Relaxed structures from a DFT study of Zr on Sb's site in Sb2S3 (Pnma)

They can include metastable forms and reference structures, such as a clean host or a free molecule. Learned potentials proposed many of the starting structures, and made any amorphous part.

A periodic cell (S72Sb47Zr, charge -1), relaxed in r2SCAN+rVV10:
120
Lattice="0 11.4668 -11.2231 0 -11.4668 -11.2231 -11.522 0 -11.2231" pbc="T T T"
S -11.372 -0.494 -29.77
Sb -11.517 3.174 -29.617
Sb -9.532 -1.248 -28.062
Sb -11.516 -4.56 -27.263
S -7.692 1.444 -27.009
S -7.74 -2.408 -26.066
Sb -9.596 2.535 -25.711
S -9.521 6.258 -25.576
S -9.753 -5.263 -25.435
S -9.634 0.5 -24.229
S -5.808 0.493 -24.224
Sb -9.616 -3.19 -24.02
Sb -5.745 -3.205 -23.967
S -7.707 3.417 -23.473
S -7.756 -4.275 -22.703
S -11.374 7.212 -22.707
Sb -3.896 1.126 -22.499
Sb -7.749 1.174 -22.456
Sb -9.659 -6.968 -21.8
S -10.044 10.451 -21.755
Sb -9.644 4.56 -21.728
Sb -5.732 4.564 -21.661
S -9.651 -1.427 -21.394
S -5.791 -1.441 -21.352
S -1.828 -1.259 -21.402
S -9.718 -9.279 -20.855
S -1.834 2.155 -20.81
S -9.603 2.313 -20.683
S -5.76 2.275 -20.717
Sb -7.305 8.802 -20.291
Sb -11.449 9.077 -20.267
Sb -7.732 -2.532 -20.108
S -7.753 -6.349 -19.988
S -3.883 -6.267 -19.956
Sb -3.867 -2.442 -20.023
S -7.653 5.239 -19.964
S -3.796 5.168 -19.995
S -7.758 -0.474 -18.638
S -3.793 -0.399 -18.605
S -7.511 10.777 -18.55
Sb -7.715 3.209 -18.469
Sb -7.698 -8.331 -18.403
Sb -3.848 3.21 -18.406
S -5.713 -3.324 -18.012
S -9.637 -3.445 -17.856
S -1.864 -3.386 -17.881
S -9.511 7.924 -17.719
S -5.761 7.875 -17.448
S -9.601 -7.176 -17.173
S -5.804 -7.21 -17.184
S -1.965 -7.182 -17.175
S -9.635 4.308 -17.207
S -5.751 4.3 -17.174
S -1.892 4.315 -17.17
Sb -9.65 -1.164 -16.913
Sb -5.745 -1.118 -16.904
Sb -1.847 -1.162 -16.831
Sb -5.743 10.262 -16.765
Sb -7.755 -4.536 -16.127
Sb -3.766 -4.541 -16.063
Sb -7.712 6.833 -15.924
Sb -3.913 6.806 -15.877
S -3.842 -10.038 -15.762
S -7.724 1.492 -15.811
S -3.835 1.503 -15.806
S -0.001 1.477 -15.801
S -7.655 -2.259 -15.185
S -3.852 -2.226 -15.18
S -0.004 -2.269 -15.097
S -3.789 9.048 -14.836
Sb -9.654 2.589 -14.571
Sb -5.785 2.602 -14.57
Sb -1.915 -8.962 -14.493
Sb -5.765 -8.94 -14.506
Sb -1.911 2.586 -14.532
S -5.745 -5.203 -14.396
S -1.992 -5.148 -14.309
S -1.795 6.196 -14.202
S -5.777 6.153 -14.117
S -5.78 0.568 -13.086
S -9.712 0.594 -13.025
S -1.925 0.554 -13.036
S -1.864 -10.984 -12.948
Sb -9.598 -3.175 -12.863
Sb -5.77 -3.171 -12.928
Sb -1.893 8.286 -12.829
Sb -1.96 -3.07 -12.627
S -3.845 -8.091 -12.275
S -7.71 3.465 -12.298
S -3.864 3.479 -12.28
S -0.015 -8.15 -12.223
S -0.011 3.448 -12.232
S -7.623 -4.228 -11.57
S -3.935 -4.267 -11.529
S -0.129 -4.314 -11.48
S -3.754 7.241 -11.456
Sb -7.763 1.174 -11.365
Sb -0.096 1.131 -11.26
Sb -3.925 1.219 -11.283
Zr -0.063 -10.52 -11.112
Sb -1.814 -7.016 -10.603
Sb -5.809 4.575 -10.485
Sb -1.953 4.579 -10.513
S -5.759 -1.233 -10.415
S -1.827 -1.396 -10.336
S -5.792 2.289 -9.552
S -1.963 2.305 -9.52
Sb -4.331 -2.729 -9.053
Sb -0.094 -2.567 -9.079
S -0.008 -6.323 -8.778
S -0.03 5.222 -8.752
S -3.991 -0.704 -7.351
S -0.131 -0.57 -7.399
Sb -3.865 3.175 -7.221
Sb -0.039 3.202 -7.233
S -2.017 -3.564 -6.519
Sb -1.96 -1.247 -5.688
Sb -0.116 -4.56 -4.886
S -0.02 1.446 -4.605
S -0.01 -2.309 -3.876

A periodic cell (S72Sb47Zr, atomic moments summing to 0.5 μB), relaxed in r2SCAN+rVV10:
120
Lattice="0 11.4668 -11.2231 0 -11.4668 -11.2231 -11.522 0 -11.2231" pbc="T T T"
S -11.504 -0.475 -29.814
Sb -9.555 -1.188 -28.105
Sb -11.504 -4.549 -27.354
S -7.719 1.433 -27.021
S -7.687 -2.314 -26.307
Sb -9.621 2.541 -25.736
S -9.627 -5.215 -25.559
S -9.586 6.223 -25.569
S -9.645 0.52 -24.222
S -5.817 0.501 -24.247
Sb -9.61 -3.208 -24.028
Sb -5.768 -3.229 -24.028
S -11.519 -8.081 -23.508
S -7.708 3.438 -23.474
S -7.707 -4.308 -22.752
S -11.504 7.188 -22.77
S -7.697 7.23 -22.771
Sb -3.905 1.131 -22.526
Sb -7.734 1.185 -22.474
Sb -9.668 -6.955 -21.78
S -10.232 10.447 -21.846
Sb -9.615 4.582 -21.711
Sb -5.739 4.564 -21.696
S -9.628 -1.441 -21.393
S -5.799 -1.431 -21.382
S -2.019 -1.354 -21.422
S -9.732 -9.264 -20.845
S -1.843 2.154 -20.848
S -9.609 2.316 -20.71
S -5.757 2.278 -20.744
Sb -7.592 8.909 -20.213
Sb -7.71 -2.536 -20.112
Sb -3.902 -2.486 -20.089
S -7.768 -6.324 -19.976
S -3.787 5.142 -20.01
S -7.653 5.223 -19.968
S -3.885 -6.255 -19.935
S -7.714 -0.505 -18.605
S -3.853 -0.481 -18.583
S -7.643 10.896 -18.621
Sb -7.691 3.196 -18.456
Sb -7.713 -8.315 -18.414
Sb -3.843 3.187 -18.414
Sb -0.017 3.186 -18.391
S -5.766 -3.406 -17.877
S -1.905 -3.424 -17.857
S -9.617 -3.439 -17.847
S -9.588 7.993 -17.821
S -5.745 7.977 -17.786
S -9.635 -7.176 -17.165
S -5.816 -7.214 -17.18
S -1.951 -7.187 -17.163
S -9.603 4.315 -17.211
S -5.737 4.29 -17.186
S -1.92 4.31 -17.166
Sb -9.608 -1.173 -16.862
Sb -5.757 -1.157 -16.855
Sb -1.884 -1.177 -16.83
Sb -5.748 10.263 -16.843
Sb -7.688 -4.568 -16.086
Sb -3.808 -4.558 -16.097
Sb -7.718 6.897 -16.097
Sb -3.906 6.878 -16.067
S -3.847 -10.043 -15.778
S -11.516 1.457 -15.821
S -7.698 1.477 -15.81
S -3.848 1.457 -15.791
S -0.026 1.462 -15.792
S -7.682 -2.304 -15.103
S -3.845 -2.289 -15.119
S -0.001 -2.294 -15.111
S -3.838 9.136 -15.049
Sb -9.62 2.601 -14.566
Sb -1.911 -8.964 -14.512
Sb -5.78 -8.941 -14.542
Sb -5.775 2.553 -14.539
Sb -1.94 2.551 -14.506
S -5.759 -5.22 -14.35
S -1.939 -5.215 -14.352
S -5.778 6.218 -14.306
S -1.907 6.22 -14.312
S -1.857 -10.977 -12.956
S -5.775 0.522 -13.029
S -1.936 0.527 -12.998
S -9.675 0.606 -13.034
Sb -9.645 -3.193 -12.893
Sb -5.768 -3.203 -12.824
Sb -1.931 -3.207 -12.824
Sb -1.936 8.25 -12.845
S -3.855 -8.074 -12.291
S -7.698 3.427 -12.253
S -3.871 3.445 -12.238
S -0.024 3.454 -12.224
S -3.841 -4.306 -11.549
S -0.022 -4.293 -11.541
S -3.841 7.18 -11.523
Sb -7.753 1.137 -11.325
Sb -0.045 1.183 -11.252
Zr -0.052 -10.398 -11.178
Sb -3.898 1.186 -11.248
Sb -1.856 -7.006 -10.604
Sb -5.816 4.552 -10.466
Sb -1.959 4.581 -10.469
S -5.708 -1.445 -10.197
S -1.919 -1.446 -10.179
S -5.801 2.278 -9.497
S -1.955 2.31 -9.482
Sb -3.818 -2.569 -8.958
Sb -0.046 9.096 -9.05
Sb -0.004 -2.555 -8.913
S -0.03 -6.312 -8.782
S -0.024 5.234 -8.737
S -3.844 -0.56 -7.381
S -0.025 -0.533 -7.382
Sb -3.861 3.175 -7.225
Sb -0.024 3.21 -7.224
S -1.929 -3.467 -6.597
Sb -1.935 -1.192 -5.644
Sb -0.042 -4.579 -4.863
S -0.006 -2.323 -3.852

A periodic cell (S36Sb23Zr, charge -1), relaxed in r2SCAN+rVV10:
60
Lattice="0 0 -11.2231 0 -11.4668 0 -11.522 0 0" pbc="T T T"
Zr -0.176 -10.432 -11.159
S -10.251 -0.963 -10.77
Sb -9.769 -6.952 -10.589
Sb -1.985 -6.982 -10.593
Sb -5.848 -6.958 -10.505
S -2.015 -1.245 -10.318
S -5.845 -1.464 -10.08
S -9.813 -9.271 -9.635
S -1.942 -9.297 -9.607
S -5.866 -9.216 -9.51
Sb -10.933 -2.527 -9.011
Sb -3.801 -2.414 -9.024
S -7.819 -6.324 -8.802
S -3.884 -6.325 -8.781
S -0.085 -6.291 -8.798
Sb -7.825 -2.795 -8.65
S -11.285 -0.594 -7.327
S -7.661 -0.643 -7.346
S -3.734 -0.507 -7.307
Sb -7.741 -8.285 -7.221
Sb -3.9 -8.289 -7.204
Sb -0.048 -8.256 -7.173
S -5.605 -3.501 -6.478
S -1.803 -3.52 -6.498
S -9.43 -3.507 -6.384
S -5.814 -7.174 -5.99
S -9.65 -7.124 -5.988
S -1.967 -7.142 -5.954
Sb -5.597 -1.222 -5.58
Sb -1.764 -1.237 -5.619
Sb -9.456 -1.166 -5.543
Sb -11.5 -4.585 -4.726
Sb -7.522 -4.585 -4.704
Sb -3.717 -4.538 -4.739
S -7.788 -9.956 -4.584
S -3.904 -9.986 -4.561
S -0.08 -9.94 -4.594
S -11.43 -2.306 -3.772
S -3.722 -2.243 -3.784
S -7.513 -2.329 -3.702
Sb -5.84 -8.925 -3.284
Sb -1.993 -8.884 -3.273
Sb -9.694 -8.81 -3.32
S -9.493 -5.249 -3.012
S -1.824 -5.162 -2.96
S -5.609 -5.189 -2.926
S -5.878 -10.988 -1.838
S -1.961 -10.933 -1.769
S -9.777 -10.825 -1.836
Sb -9.507 -3.178 -1.626
Sb -5.675 -3.123 -1.439
Sb -1.81 -3.066 -1.405
S -7.758 -8.052 -1.056
S -3.937 -8.079 -1.054
S -0.096 -8.084 -1.048
S -11.356 -4.251 -0.228
S -7.619 -4.203 -0.219
S -3.693 -4.237 -0.183
Sb -3.97 -10.395 -0.067
Sb -7.875 -10.342 -0.096

A periodic cell (S72Sb47Zr, charge -1), relaxed in r2SCAN+rVV10:
120
Lattice="0 11.4668 -11.2231 0 -11.4668 -11.2231 -11.522 0 -11.2231" pbc="T T T"
S -11.218 -0.562 -29.782
Sb -11.49 3.216 -29.601
Sb -9.45 -1.147 -27.986
Sb -11.486 -4.588 -27.164
S -11.492 1.471 -27
S -7.679 1.471 -27.015
S -11.455 -2.316 -26.203
S -7.551 -2.373 -26.057
Sb -9.581 2.544 -25.702
S -9.566 -5.242 -25.397
S -5.775 0.515 -24.257
S -9.591 0.524 -24.195
Sb -9.525 -3.172 -23.966
Sb -5.643 -3.168 -23.981
S -11.51 -8.062 -23.503
S -7.655 3.444 -23.461
S -11.497 3.445 -23.424
S -11.338 7.194 -22.751
S -7.588 -4.239 -22.684
S -7.67 7.255 -22.72
Sb -3.804 1.126 -22.536
Sb -7.652 1.197 -22.446
S -10.137 10.508 -22.012
Sb -9.667 -6.941 -21.809
Sb -9.581 4.577 -21.686
Sb -5.687 4.571 -21.684
S -1.867 -1.215 -21.553
S -5.68 -1.356 -21.368
S -9.573 -1.425 -21.337
S -9.721 -9.257 -20.872
S -1.825 2.19 -20.855
S -9.556 2.316 -20.677
S -5.71 2.299 -20.713
Sb -3.635 -2.343 -20.239
Sb -10.855 9.006 -20.214
Sb -11.502 -2.527 -20.09
Sb -7.599 -2.495 -20.1
S -11.512 -6.299 -20.006
S -7.742 -6.318 -19.988
S -7.625 5.246 -19.951
S -3.743 5.176 -19.997
S -3.845 -6.223 -19.927
S -11.491 5.268 -19.948
Sb -7.802 8.692 -19.865
S -7.59 -0.446 -18.621
S -3.656 -0.419 -18.577
S -7.633 10.828 -18.549
Sb -7.677 -8.286 -18.392
Sb -11.488 3.245 -18.432
Sb -7.624 3.234 -18.424
Sb -3.779 3.233 -18.391
S -9.536 -3.366 -17.907
S -5.629 -3.365 -17.884
S -1.771 -3.474 -17.784
S -5.679 7.938 -17.624
S -9.408 7.962 -17.592
S -5.787 -7.16 -17.184
S -9.593 -7.132 -17.17
S -1.905 -7.142 -17.165
S -5.671 4.339 -17.161
S -9.546 4.361 -17.194
S -1.852 4.356 -17.15
Sb -9.49 -1.133 -16.863
Sb -5.619 -1.099 -16.899
Sb -1.782 -1.213 -16.814
Sb -5.622 10.237 -16.749
Sb -11.489 -4.526 -16.069
Sb -7.546 -4.504 -16.098
Sb -3.737 -4.489 -16.133
Sb -7.579 6.859 -15.892
Sb -3.754 6.892 -15.943
S -3.814 -9.985 -15.78
S -11.478 1.518 -15.82
S -7.649 1.521 -15.789
S -3.787 1.481 -15.767
S -7.602 -2.211 -15.161
S -11.415 -2.244 -15.11
S -3.741 -2.216 -15.141
S -3.746 9.18 -14.979
Sb -9.575 2.678 -14.587
Sb -5.743 -8.909 -14.506
Sb -1.884 -8.876 -14.54
Sb -1.88 2.549 -14.459
Sb -5.712 2.571 -14.498
S -9.481 -5.209 -14.377
S -1.922 -5.19 -14.272
S -5.709 -5.106 -14.333
S -1.755 6.308 -14.248
S -5.58 6.202 -14.137
S -9.656 0.671 -13.072
S -1.84 -10.915 -13.017
S -5.738 0.53 -13.016
S -1.886 0.524 -12.969
Sb -9.534 -3.179 -12.921
Sb -1.885 -3.154 -12.745
Sb -5.743 -3.116 -12.68
Sb -1.769 8.37 -12.671
S -3.822 -8.03 -12.293
S -7.659 3.457 -12.254
S -3.823 3.437 -12.22
S -3.836 -4.283 -11.505
S -0.009 -4.248 -11.469
S -3.63 7.237 -11.431
Sb -7.79 1.141 -11.334
Zr -0.066 -10.424 -11.176
Sb -3.909 1.177 -11.205
Sb -0.01 1.18 -11.22
Sb -1.828 -6.965 -10.619
Sb -5.815 4.566 -10.471
Sb -1.946 4.594 -10.44
S -5.811 -1.467 -10.138
S -1.951 -1.427 -10.14
S -5.766 2.292 -9.49
S -1.912 2.32 -9.441
Sb -3.902 -2.534 -8.96
S -0.008 -0.475 -7.389
S -3.852 -0.551 -7.329
Sb -3.826 3.208 -7.225
S -1.883 -3.436 -6.557
Sb -1.83 -1.152 -5.635

A periodic cell (S36Sb23Zr, charge -1), relaxed in r2SCAN+rVV10 with forces of up to 0.12 eV/Å left:
60
Lattice="0 0 -11.2231 0 -11.4668 0 -11.522 0 0" pbc="T T T"
Zr -11.45 -10.538 -11.07
Sb -9.586 -7.007 -10.569
Sb -1.747 -6.952 -10.531
S -1.492 -1.069 -10.468
Sb -5.682 -6.926 -10.415
S -9.752 -1.184 -10.306
S -5.892 -1.351 -10.192
S -9.641 -9.293 -9.561
S -1.77 -9.312 -9.561
S -5.715 -9.222 -9.498
Sb -0.002 -2.401 -9.028
Sb -7.74 -2.427 -8.932
Sb -3.907 -2.351 -8.871
S -11.466 -6.311 -8.741
S -7.681 -6.333 -8.747
S -3.775 -6.34 -8.714
S -5.607 -3.426 -7.365
S -7.864 -0.493 -7.373
S -3.903 -0.38 -7.41
S -0.084 -0.461 -7.345
Sb -7.655 -8.307 -7.167
Sb -3.801 -8.33 -7.181
Sb -11.459 -8.282 -7.14
S -2.016 -3.397 -6.68
S -9.646 -3.382 -6.511
S -5.726 -7.239 -5.929
S -1.879 -7.183 -5.943
S -9.551 -7.149 -5.916
Sb -6.079 -1.588 -5.671
Sb -2.166 -1.152 -5.665
Sb -9.85 -1.09 -5.601
Sb -11.453 -4.527 -4.852
Sb -3.785 -4.613 -4.785
Sb -7.53 -4.155 -4.849
S -11.514 -10.004 -4.552
S -7.686 -10.039 -4.54
S -3.794 -10.037 -4.511
S -3.992 -2.302 -4.001
S -0.13 -2.278 -3.861
Sb -5.753 -8.933 -3.306
S -8.02 -2.241 -3.35
Sb -9.597 -8.937 -3.243
Sb -1.899 -8.897 -3.244
S -9.753 -5.253 -3.061
S -5.759 -5.16 -3.083
S -2.011 -5.228 -3.094
S -5.722 -10.967 -1.802
S -9.645 -10.956 -1.726
S -1.797 -10.912 -1.734
Sb -9.687 -3.228 -1.668
Sb -5.84 -3.187 -1.501
Sb -2.064 -3.266 -1.449
S -11.475 -8.155 -0.956
S -3.808 -8.054 -1.038
S -7.651 -8.05 -1.035
S -7.75 -4.27 -0.31
S -3.98 -4.313 -0.189
Sb -7.592 -10.322 -0.066
S -0.398 -4.387 -0.085
Sb -3.746 -10.303 -0.044

A periodic cell (S36Sb23Zr, charge +1), relaxed in HSE06 with forces of up to 0.13 eV/Å left:
60
Lattice="0 0 -11.2231 0 -11.4668 0 -11.522 0 0" pbc="T T T"
Zr -0.012 -10.547 -11.049
Sb -9.629 -7.033 -10.56
Sb -1.806 -7.064 -10.55
Sb -5.717 -6.965 -10.435
S -9.996 -1.099 -10.383
S -1.83 -1.262 -10.256
S -5.735 -1.448 -10.109
S -9.689 -9.297 -9.569
S -1.801 -9.325 -9.552
S -5.749 -9.225 -9.503
Sb -0.019 -2.383 -8.978
S -3.786 -6.362 -8.77
S -11.501 -6.323 -8.783
S -7.685 -6.336 -8.784
Sb -3.823 -2.403 -8.832
Sb -7.539 -2.44 -8.679
S -7.779 -0.4 -7.356
S -3.785 -0.436 -7.351
S -0.031 -0.505 -7.318
Sb -3.814 -8.269 -7.167
Sb -11.49 -8.231 -7.154
Sb -7.661 -8.249 -7.187
S -5.829 -3.246 -6.953
S -9.609 -3.399 -6.577
S -1.921 -3.403 -6.585
S -9.566 -7.153 -5.931
S -5.731 -7.219 -5.938
S -1.895 -7.167 -5.925
Sb -1.948 -1.15 -5.598
Sb -9.668 -1.145 -5.581
Sb -5.805 -1.099 -5.638
Sb -0.018 -4.47 -5.005
Sb -7.745 -4.552 -4.784
Sb -3.816 -4.589 -4.754
S -11.511 -10.03 -4.547
S -7.69 -10.035 -4.503
S -3.815 -10.049 -4.491
S -3.96 -2.275 -3.987
S -7.622 -2.261 -3.945
S -0.01 -2.29 -3.896
Sb -5.756 -8.983 -3.254
Sb -9.62 -8.98 -3.219
Sb -1.882 -9.015 -3.207
S -9.568 -5.155 -3.164
S -1.97 -5.157 -3.165
S -5.761 -5.195 -3.076
S -5.76 -10.98 -1.743
S -1.825 -10.986 -1.665
S -9.682 -10.947 -1.69
Sb -9.595 -3.164 -1.613
Sb -1.94 -3.167 -1.587
Sb -5.764 -3.211 -1.547
S -7.68 -8.102 -1.002
S -3.817 -8.108 -1.008
S -11.493 -8.208 -0.939
S -0.008 -4.268 -0.417
S -7.713 -4.231 -0.311
S -3.802 -4.249 -0.305
Sb -7.698 -10.331 -0.021
Sb -3.863 -10.331 -0.023

A periodic cell (S36Sb23Zr, net moment 1 μB), relaxed in HSE06 with forces of up to 0.10 eV/Å left:
60
Lattice="0 0 -11.2231 0 -11.4668 0 -11.522 0 0" pbc="T T T"
Zr -0.084 -10.407 -11.118
Sb -9.679 -6.967 -10.556
Sb -1.864 -7.023 -10.566
S -10.23 -0.979 -10.577
Sb -5.771 -6.949 -10.454
S -1.972 -1.324 -10.167
S -5.73 -1.442 -10.116
S -9.735 -9.254 -9.601
S -1.846 -9.296 -9.573
S -5.793 -9.212 -9.516
Sb -0.017 -2.336 -9.013
Sb -7.6 -2.533 -8.868
Sb -3.847 -2.46 -8.853
S -3.819 -6.357 -8.775
S -7.722 -6.337 -8.786
S -0.021 -6.316 -8.787
S -7.621 -0.567 -7.327
S -11.477 -0.496 -7.312
S -3.796 -0.516 -7.299
Sb -7.689 -8.265 -7.204
Sb -3.841 -8.272 -7.185
Sb -0.001 -8.242 -7.166
S -9.544 -3.441 -6.561
S -5.671 -3.418 -6.564
S -1.854 -3.415 -6.571
S -5.759 -7.207 -5.963
S -9.595 -7.15 -5.968
S -1.916 -7.168 -5.943
Sb -9.516 -1.186 -5.614
Sb -5.697 -1.187 -5.57
Sb -1.845 -1.183 -5.58
Sb -11.508 -4.523 -4.885
Sb -7.681 -4.533 -4.837
Sb -3.823 -4.533 -4.828
S -0.014 -9.983 -4.551
S -7.723 -9.99 -4.529
S -3.844 -10.016 -4.512
S -11.473 -2.305 -3.856
S -7.628 -2.3 -3.854
S -3.782 -2.3 -3.828
Sb -5.783 -8.957 -3.271
Sb -9.633 -8.893 -3.275
Sb -1.92 -8.986 -3.225
S -9.552 -5.189 -3.127
S -5.711 -5.188 -3.096
S -1.871 -5.188 -3.111
S -5.81 -10.957 -1.766
S -1.872 -10.96 -1.674
S -9.724 -10.856 -1.746
Sb -9.565 -3.21 -1.619
Sb -5.698 -3.227 -1.557
Sb -1.87 -3.219 -1.602
S -7.709 -8.069 -1.012
S -3.862 -8.093 -1.016
S -0.006 -8.102 -0.999
S -11.451 -4.261 -0.306
S -7.648 -4.252 -0.306
S -3.767 -4.273 -0.291
Sb -7.801 -10.313 -0.052
Sb -3.953 -10.326 -0.035

A periodic cell (S36Sb23Zr, charge -1), relaxed in HSE06:
60
Lattice="0 0 -11.2231 0 -11.4668 0 -11.522 0 0" pbc="T T T"
Zr -0.013 -10.591 -11.065
Sb -9.698 -6.996 -10.611
Sb -1.816 -7 -10.596
Sb -5.75 -6.915 -10.451
S -5.773 -1.189 -10.395
S -9.888 -0.995 -10.351
S -1.662 -1.001 -10.311
S -9.7 -9.265 -9.61
S -1.825 -9.269 -9.603
S -5.768 -9.186 -9.547
Sb -11.519 -2.288 -9.085
Sb -7.241 -2.582 -8.985
Sb -4.332 -2.583 -8.945
S -3.81 -6.354 -8.784
S -11.516 -6.326 -8.797
S -7.706 -6.327 -8.799
S -7.524 -0.68 -7.27
S -4.016 -0.678 -7.271
Sb -11.505 -8.261 -7.193
Sb -7.674 -8.256 -7.228
Sb -3.825 -8.282 -7.208
S -11.501 -0.52 -7.248
S -9.561 -3.526 -6.515
S -1.931 -3.52 -6.54
S -5.755 -3.552 -6.222
S -9.59 -7.162 -5.98
S -5.742 -7.206 -5.982
S -1.9 -7.172 -5.984
Sb -9.577 -1.265 -5.624
Sb -1.928 -1.281 -5.612
Sb -5.764 -1.21 -5.471
Sb 0 -4.549 -4.842
Sb -7.699 -4.607 -4.722
Sb -3.825 -4.609 -4.719
S -0.018 -9.992 -4.569
S -7.723 -9.978 -4.536
S -3.828 -9.987 -4.538
S -0.004 -2.296 -3.872
S -7.748 -2.39 -3.703
S -3.75 -2.377 -3.72
Sb -9.652 -8.934 -3.259
Sb -5.779 -8.918 -3.303
Sb -1.906 -8.94 -3.263
S -5.739 -5.277 -3.001
S -9.674 -5.212 -2.99
S -1.834 -5.218 -2.99
S -5.766 -10.907 -1.813
S -9.703 -10.91 -1.738
S -1.842 -10.914 -1.732
Sb -9.611 -3.197 -1.564
Sb -5.74 -3.214 -1.615
Sb -1.891 -3.21 -1.547
S -7.697 -8.032 -1.064
S -3.833 -8.036 -1.055
S -0.002 -8.183 -0.95
S -7.653 -4.223 -0.281
S -3.833 -4.234 -0.268
S -11.507 -4.229 -0.175
Sb -7.715 -10.268 -0.083
Sb -3.838 -10.276 -0.087

A periodic cell (S36Sb23Zr, charge +1), relaxed in DD-RSH-CAM with forces of up to 0.11 eV/Å left:
60
Lattice="0 0 -11.2231 0 -11.4668 0 -11.522 0 0" pbc="T T T"
Zr -0.01 -10.545 -11.054
Sb -9.628 -7.03 -10.558
Sb -1.808 -7.061 -10.547
Sb -5.718 -6.965 -10.441
S -9.99 -1.101 -10.385
S -1.831 -1.262 -10.262
S -5.74 -1.449 -10.114
S -9.688 -9.299 -9.569
S -1.801 -9.328 -9.552
S -5.749 -9.226 -9.501
Sb -0.02 -2.385 -8.978
S -3.783 -6.361 -8.77
S -11.501 -6.318 -8.781
S -7.688 -6.334 -8.784
Sb -3.828 -2.409 -8.831
Sb -7.551 -2.441 -8.686
S -7.779 -0.398 -7.357
S -3.789 -0.435 -7.354
S -0.031 -0.502 -7.319
Sb -7.661 -8.251 -7.184
Sb -3.812 -8.272 -7.164
Sb -11.489 -8.232 -7.152
S -5.829 -3.249 -6.952
S -9.608 -3.4 -6.579
S -1.923 -3.404 -6.588
S -9.565 -7.15 -5.926
S -5.729 -7.216 -5.935
S -1.894 -7.164 -5.92
Sb -9.666 -1.143 -5.58
Sb -5.805 -1.096 -5.64
Sb -1.949 -1.15 -5.597
Sb -0.018 -4.475 -4.997
Sb -7.745 -4.55 -4.789
Sb -3.814 -4.587 -4.759
S -11.51 -10.031 -4.552
S -3.814 -10.051 -4.495
S -7.69 -10.036 -4.507
S -3.958 -2.271 -3.985
S -7.624 -2.258 -3.944
S -0.012 -2.288 -3.894
Sb -5.756 -8.983 -3.254
Sb -9.62 -8.978 -3.22
Sb -1.882 -9.013 -3.208
S -9.571 -5.157 -3.163
S -1.967 -5.158 -3.163
S -5.761 -5.194 -3.078
S -9.682 -10.951 -1.691
S -5.759 -10.983 -1.745
S -1.823 -10.988 -1.664
Sb -9.596 -3.162 -1.611
Sb -1.939 -3.163 -1.584
Sb -5.763 -3.209 -1.544
S -7.679 -8.1 -1.003
S -3.817 -8.106 -1.009
S -11.492 -8.21 -0.943
S -0.007 -4.27 -0.413
S -3.802 -4.252 -0.302
S -7.713 -4.235 -0.308
Sb -7.698 -10.334 -0.017
Sb -3.861 -10.334 -0.02

A periodic cell (S36Sb23Zr, net moment 1 μB), relaxed in DD-RSH-CAM:
60
Lattice="0 0 -11.2231 0 -11.4668 0 -11.522 0 0" pbc="T T T"
Zr -0.082 -10.406 -11.12
Sb -9.679 -6.964 -10.556
Sb -1.866 -7.021 -10.566
S -10.222 -0.981 -10.582
Sb -5.771 -6.947 -10.457
S -1.968 -1.324 -10.174
S -5.737 -1.443 -10.116
S -9.736 -9.256 -9.601
S -1.846 -9.3 -9.574
S -5.793 -9.212 -9.514
Sb -0.009 -2.342 -9.016
Sb -7.604 -2.54 -8.859
Sb -3.845 -2.461 -8.857
S -3.817 -6.355 -8.773
S -7.725 -6.333 -8.786
S -0.021 -6.312 -8.786
S -7.625 -0.563 -7.33
S -11.476 -0.496 -7.313
S -3.796 -0.514 -7.301
Sb -7.688 -8.265 -7.202
Sb -3.84 -8.274 -7.181
Sb 0 -8.244 -7.165
S -9.543 -3.443 -6.559
S -5.677 -3.419 -6.574
S -1.855 -3.417 -6.573
S -5.758 -7.204 -5.959
S -9.595 -7.147 -5.963
S -1.916 -7.166 -5.938
Sb -9.518 -1.183 -5.611
Sb -5.697 -1.185 -5.571
Sb -1.846 -1.182 -5.58
Sb -11.508 -4.526 -4.886
Sb -7.679 -4.536 -4.838
Sb -3.823 -4.534 -4.832
S -0.015 -9.985 -4.555
S -7.724 -9.992 -4.533
S -3.843 -10.018 -4.515
S -11.473 -2.303 -3.855
S -7.627 -2.298 -3.852
S -3.784 -2.297 -3.828
Sb -5.784 -8.955 -3.272
Sb -9.634 -8.892 -3.276
Sb -1.921 -8.984 -3.226
S -9.552 -5.192 -3.125
S -5.71 -5.189 -3.093
S -1.872 -5.188 -3.111
S -5.81 -10.96 -1.768
S -1.87 -10.963 -1.672
S -9.726 -10.859 -1.745
Sb -9.565 -3.207 -1.619
Sb -5.697 -3.223 -1.554
Sb -1.87 -3.214 -1.602
S -7.709 -8.067 -1.014
S -3.863 -8.091 -1.018
S -0.007 -8.103 -1
S -11.45 -4.26 -0.301
S -3.766 -4.273 -0.286
S -7.648 -4.249 -0.3
Sb -7.8 -10.314 -0.05
Sb -3.951 -10.328 -0.034
